At the SevenNet-l3i5 (machine-learned potential) level, Ba₃TaTi₂O₉ (P4/mmm) (ε_[100] = -4.5%, uniaxial) shows a V/N of 13.4 A^3/atom.
At the GGA-PBEsol level, FePt₂Cu (Pmmm) (ε_[010] = -2%, uniaxial) shows a V/N of 13.4 A^3/atom.
According to MACE-MPA-0 (machine-learned potential), Zr₂Ni (I4/mcm) has a V/N of 18.7 A^3/atom. Measurements on Zr2Ni (I4/mcm) find a volume of 18.47 Å³/atom (diffraction).
According to GGA-PBE, Ge2SiC (R3m) (at 12 GPa) has a V/N of 14.2 A^3/atom.
According to GGA-PBE, GaAl₅As₆ (Pmm2) (ε_biax = +1.5% in the (001) plane) has a V/N of 24.0 A^3/atom.
According to MACE-MPA-0 (machine-learned potential), spinel cadmium chromium selenide (Fd-3m) has a V/N of 23.2 A^3/atom. When CdCr2Se4 (Fd-3m) is measured, the volume is 22.07 Å³/atom (diffraction).
At the r²SCAN level, R8 silicon (R-3) (ε_biax = -1% in the (0001) plane) shows a V/N of 18.0 A^3/atom. In experiments on unstrained Si (Fd-3m), the volume is 20.02 Å³/atom (298 K, diffraction).
According to PBE+U, CuCo3Cr4O12 (R3) has a V/N of 10.1 A^3/atom.
At the r²SCAN level, HfTa₃CN₃ (Amm2) shows a V/N of 11.0 A^3/atom.
According to GGA-PBE, PbCdS₂ (P3m1) (pressure: 4 GPa) has a V/N of 28.1 A^3/atom.
According to SevenNet-0 (machine-learned potential), Sr₂HfSnO₆ (Fm-3m) has a V/N of 14.0 A^3/atom.
At the GGA-PBE level, Nb₂MoN₃ (Immm) shows a V/N of 10.6 A^3/atom.